compound, symmetry, system, method, remark, result, measured
beta-CuCNS, P63mc, "Ti incorporated on the Cu sublattice (TiCu), sublattice concentration 1/8", DFT-PBEsol, -, calculated widest gap in the density of states around E_F 0.924 eV; calculated gap between the highest occupied and lowest unoccupied levels 0.203 eV, undoped CuCNS (P63mc): band gap 3.6 eV
In3Ga5Se6S2, Pm, "neutral S vacancy (VS) (next to 3 Ga), 32 atoms per supercell", DFT-r2SCAN, "doubtful: the cell, or its vacuum, may be too small for this result", calculated widest gap in the density of states around E_F 1.010 eV; calculated gap between the highest occupied and lowest unoccupied levels 1.010 eV, -
scheelite-type CaMoO4, -, "Co incorporated on the Ca sublattice (CoCa), 25% Co doping", B1WC, -, calculated widest gap in the density of states around E_F 3.764 eV; calculated gap between the highest occupied and lowest unoccupied levels 3.764 eV; total spin moment m_s of the cell 3 μB; maximum local spin moment 2.705 μB, "undoped CaMoO4 (tetragonal scheelite, I41/a): band gap 3.79 eV (powder, UV-vis diffuse reflectance)"
wolframite-type MgMoO4, P2/c, -, B3LYP, -, calculated widest gap in the density of states around E_F 4.250 eV; calculated gap between the highest occupied and lowest unoccupied levels 4.250 eV, "MgMoO4 (C2/m): optical gap 4.97 eV (the energy at which the edge's Urbach tails converge, from 100 to 500 K, by optical absorption, on a single crystal)"
In3AlP2Sb2, Amm2, "S incorporated on the P sublattice (SP), 8.33% S doping", DFT-HSE06, -, calculated widest gap in the density of states around E_F 0.513 eV; calculated gap between the highest occupied and lowest unoccupied levels 0.000 eV, -
CsMgTlF4, I4mm, -, DD-RSH-CAM, -, calculated widest gap in the density of states around E_F 7.310 eV; calculated gap between the highest occupied and lowest unoccupied levels 7.310 eV, -
In5Al3P8, Cm, "As incorporated on the P sublattice (AsP) (site 1 of 8), sublattice concentration 1/16", DD-r²SCANH, -, calculated widest gap in the density of states around E_F 2.100 eV; calculated gap between the highest occupied and lowest unoccupied levels 2.100 eV, -
MgZn2Se2Te, P3m1, "neutral Te vacancy (VTe) (next to 4 Zn), 48 atoms per supercell", DFT-HSE06, -, calculated widest gap in the density of states around E_F 1.256 eV; calculated gap between the highest occupied and lowest unoccupied levels 1.256 eV, -
TiSi3C4, Amm2, "vanadium incorporated on the Ti sublattice, sublattice concentration 1/6", DFT-PBEsol, "doubtful: the moment doesn't fit the electron count, so bands are partly filled on this k-mesh", calculated widest gap in the density of states around E_F 1.297 eV; calculated gap between the highest occupied and lowest unoccupied levels 0.000 eV, -
BiAs2S4, P1, "Ge incorporated on the As sublattice (GeAs) (site 4 of 4), sublattice concentration 1/8", r²SCAN+D3(BJ)-ATM, -, calculated widest gap in the density of states around E_F 0.949 eV; calculated gap between the highest occupied and lowest unoccupied levels 0.000 eV, -
Mg6Cd15SbTe20, Cm, -, BEEF-vdW, "doubtful: the moment doesn't fit the electron count, so bands are partly filled on this k-mesh", calculated widest gap in the density of states around E_F 0.716 eV; calculated gap between the highest occupied and lowest unoccupied levels 0.000 eV, -
delafossite YCuO2, R-3m, "Hf incorporated on the Y sublattice (HfY), sublattice concentration 1/7", DFT-HSE06, -, calculated widest gap in the density of states around E_F 3.658 eV; calculated gap between the highest occupied and lowest unoccupied levels 0.000 eV, undoped YCuO2 (phase not stated): optical gap 3.5 eV
Mg3CdZn3O7, Cm, "neutral O vacancy (site 4 of 7), 28-atom cell", vdW-DF2, -, calculated widest gap in the density of states around E_F 1.803 eV; calculated gap between the highest occupied and lowest unoccupied levels 1.803 eV, -
Bi3O4Br, P4/mmm, "Ge incorporated on the Bi sublattice (GeBi) (8-fold site), sublattice concentration 1/12", GW (G0W0@HSE06), doubtful, calculated widest gap in the density of states around E_F 1.370 eV, -
BeZnTe2, P-4m2, "neutral Be vacancy (VBe), 32 atoms per supercell", CAM-B3LYP, "doubtful: the run may have ended in a false, metastable or unconverged electronic or spin state", calculated widest gap in the density of states around E_F 3.386 eV; calculated gap between the highest occupied and lowest unoccupied levels 0.000 eV; total spin moment m_s of the cell 0.250 μB; maximum local spin moment 0.021 μB, -
Ge3SSeTe, P1, "neutral Te-on-Se antisite (3-fold site), 36-atom cell", LC-ωPBE, -, calculated widest gap in the density of states around E_F 3.997 eV; calculated gap between the highest occupied and lowest unoccupied levels 3.997 eV, -
Ba3InSe4Cl, I4/mcm, "neutral In vacancy, 36-atom cell", BLYP, doubtful, calculated widest gap in the density of states around E_F 0.801 eV, -
ilmenite CdSnO3, -, "Be incorporated on the Sn sublattice (BeSn), sublattice concentration 1/8", r²SCAN+D3(BJ)-ATM, -, calculated widest gap in the density of states around E_F 1.357 eV; calculated gap between the highest occupied and lowest unoccupied levels 0.387 eV, "undoped CdSnO3 (ilmenite, R-3): band gap 3.07 eV"
MgTiF6, Fm-3m, "In incorporated on the Mg sublattice (InMg), sublattice concentration 1/4", HISS, -, calculated widest gap in the density of states around E_F 5.465 eV; calculated gap between the highest occupied and lowest unoccupied levels 0.285 eV; total spin moment m_s of the cell 1 μB; maximum local spin moment 0.748 μB, -
Ag2ZnCl4, I-4, "Se substituting for Cl, 3.12% Se", DFT-HSE06, -, calculated widest gap in the density of states around E_F 2.002 eV; calculated gap between the highest occupied and lowest unoccupied levels 1.516 eV; total spin moment m_s of the cell 1 μB; maximum local spin moment 0.447 μB, -
InGaAl2N4, Pm, "neutral N vacancy (VN) (site 3 of 8), 32 atoms per supercell", r²SCAN+D4, -, calculated widest gap in the density of states around E_F 2.054 eV; calculated gap between the highest occupied and lowest unoccupied levels 0.000 eV, -
Na2BaSiSe4, I-42m, "neutral antisite Se on the Si sublattice (SeSi), 32 atoms per supercell", DFT-HSE06, -, calculated widest gap in the density of states around E_F 1.750 eV; calculated gap between the highest occupied and lowest unoccupied levels 1.750 eV, -
CsCuS4, P212121, "Ag incorporated on the Cu sublattice (AgCu), 25% Ag doping", DD-r²SCANH+SOC, -, calculated widest gap in the density of states around E_F 3.525 eV; calculated gap between the highest occupied and lowest unoccupied levels 3.525 eV, -
CdZn7O8, P3m1, "neutral Zn vacancy (VZn) (site 3 of 7), 48 atoms per supercell", r²SCAN+D4, doubtful, calculated widest gap in the density of states around E_F 0.418 eV, -
Mg2Pb5S7, C2/m, "P incorporated on the S sublattice (PS) (site 1 of 4), sublattice concentration 1/21", DFT-HSE06, -, calculated widest gap in the density of states around E_F 0.362 eV; calculated gap between the highest occupied and lowest unoccupied levels 0.000 eV, -
GaAlBP3, P3m1, -, HLE17, -, calculated widest gap in the density of states around E_F 1.028 eV; calculated gap between the highest occupied and lowest unoccupied levels 1.028 eV, -
CsNO2, P3121, "Rb substituting for Cs, 1 in 9", DFT-HSE06, -, calculated widest gap in the density of states around E_F 4.286 eV; calculated gap between the highest occupied and lowest unoccupied levels 4.286 eV, -
Mg2Cd2S3Se, Cm, "neutral Mg self-interstitial (Mg_{i}), 32 atoms per supercell", AM05, -, calculated widest gap in the density of states around E_F 0.748 eV; calculated gap between the highest occupied and lowest unoccupied levels 0.556 eV, -
ZrPt2S3Se3, P3m1, -, HSE06+D3(BJ), -, calculated widest gap in the density of states around E_F 0.288 eV; calculated gap between the highest occupied and lowest unoccupied levels 0.288 eV, -
Se2S, P21, "Cl incorporated on the Se sublattice (ClSe) (site 2 of 2), sublattice concentration 1/24", DFT (LDA), -, calculated widest gap in the density of states around E_F 1.161 eV; calculated gap between the highest occupied and lowest unoccupied levels 0.088 eV, -
CdZn5S5Se, Cm, "neutral S vacancy (site 2 of 5), 36-atom cell", DFT-HSE06, -, calculated widest gap in the density of states around E_F 2.600 eV; calculated gap between the highest occupied and lowest unoccupied levels 2.600 eV, -
MgZn2O3, P3m1, "Ag incorporated on the Zn sublattice (AgZn) (site 4 of 4), sublattice concentration 1/16", PBE0, -, calculated widest gap in the density of states around E_F 1.738 eV; calculated gap between the highest occupied and lowest unoccupied levels 0.000 eV; total spin moment m_s of the cell 1 μB; maximum local spin moment 0.276 μB, "MgZn2O3 (alloy, P63mc): band gap 3.99 eV (film, optical transmission)"